DFT results

## TlYS2 (space group R-3m), on the lattice of TlBiS2
DFT-PBEsol results
theoretical band gap: 1.41 eV

## MgZn3O4 (space group No. 215)
MS2 results
theoretical band gap: 1.35 eV
measured: MgZn3O4 (alloy, P63mc): band gap 3.83 eV (film, optical absorption)

## CsAu3Se2 (space group P-3m1)
GW (G0W0@PBE) results
theoretical band gap: 2.58 eV

## 2H-germanium carbide
AM05 results
theoretical band gap: 2.30 eV

## CaMg2SbAs (space group P3m1), 1 + 1 superlattice
DFT (LDA) results
theoretical band gap: 1.07 eV

## InAl (space group No. 227)
RPBE+SOC results
theoretical band gap: 0.00 eV

## fluorite-type strontium chloride (space group No. 225), under 1.5 GPa pressure
rSCAN results
theoretical band gap: 5.96 eV
measured: SrCl2 (Fm-3m) at ambient pressure: band gap 7.5 eV

## rock-salt strontium sulfide (space group No. 225), -1.2% uniaxial deformation along [111]
GW (G0W0@PBE) results
theoretical band gap: 3.83 eV
measured: unstrained SrS (face-centred cubic, Fm-3m): band gap 4.3 eV

## MgZnO2 (space group No. 115), biaxially strained by +2% in the (100) plane, cell otherwise fixed
PBE0@PBE results
theoretical band gap: 4.28 eV
measured: MgZnO2 (alloy, P63mc): band gap 4.5 eV (film)

## WC-type molybdenum monocarbide, +1.5% uniaxial deformation along [11-20]
DFT-r2SCAN results
theoretical band gap: 0.00 eV
measured: unstrained MoC (NaCl type, Fm-3m): band gap 0 eV (a metal, no gap)

## ZB indium phosphide, +0.75% (001) biaxial strain
GLLB-SC results
theoretical band gap: 1.35 eV
measured: unstrained InP (F-43m): band gap 1.3 eV (300 K)

## YNiSb (space group F-43m), -1.5% uniaxial strain along [001]
DFT-r2SCAN results
theoretical band gap: 0.34 eV

## Mg2Si (space group Fm-3m), +1.6% uniaxial strain along [111], other dimensions held
WC results
remark: doubtful: the gap is so narrow that the bands may be crossed or inverted
theoretical band gap: 0.10 eV
measured: unstrained Mg2Si (Fm-3m): band gap 0.71 eV (polycrystal)

## L12 Pd3Sn (space group Pm-3m), on the lattice of Pd3Pb
rev-vdW-DF2 results
theoretical band gap: 0.00 eV

## NaN3 (space group R-3m), +0.8% biaxial strain in the (0001) plane
HSE06@PBE results
theoretical band gap: 5.32 eV

## hexagonal diamond Si (space group P63/mmc), +0.8% uniaxial strain along [11-20]
DFT-HSE06 results
theoretical band gap: 0.85 eV
measured: unstrained Si (4-layer polytype, P63/mmc): band gap 1.2 eV (optical transmission)